HSE06 predicts that Ta3LaO9 (Pnma) has a mean atomic volume of 12.2 Å^3/atom. In experiments on it, the volume is 12.11 Å³/atom (diffraction).
r2SCAN+U gives NiAu3O6 (R-3m) a mean atomic volume of 16.9 Å^3/atom.